HSE06 predicts that Rh4ScTe4Y3 (P-43m) has a density of 7.740 g/cm³, a mean distance to the nearest neighbour of 2.755 Å, a lattice constant a of 6.421 Å, a mean distance from Sc to its 4 nearest neighbours of 2.704 Å and a mean distance from Y to its 4 nearest neighbours of 2.807 Å.

HSE03 gives the (110) face of CuTa2W (P4/mmm) (film thickness 6.9 Å) a density of states within about 0.2 eV of the Fermi level of 0.674 states/eV per atom.

Measurements on GaSe (R3m) find a band gap of 2.0 eV. HSE06+D3(BJ) gives gamma-GaSe (R3m) a calculated widest gap near the Fermi level of 1.704 eV and a calculated gap between filled and empty levels of 1.704 eV.

MACE-MPA-0 (machine-learned potential) predicts that the (110) face of Sc3Se2Te2 (C2/m) (film thickness 3.7 Å) has a surface energy of 0.47 J/m2.